As measured, TeO2 (P212121) has a volume of 15.23 Å³/atom (diffraction). Calculations on γ-tellurium dioxide with rVV10 (remark: doubtful: it relaxed to a cell whose proportions differ from the given one's by over 8%) yield a volume of 15.6 Å³/atom.
With rev-vdW-DF2, we obtain for PF3 [Ama2] (at 8 GPa) a volume of 12.2 Å³/atom.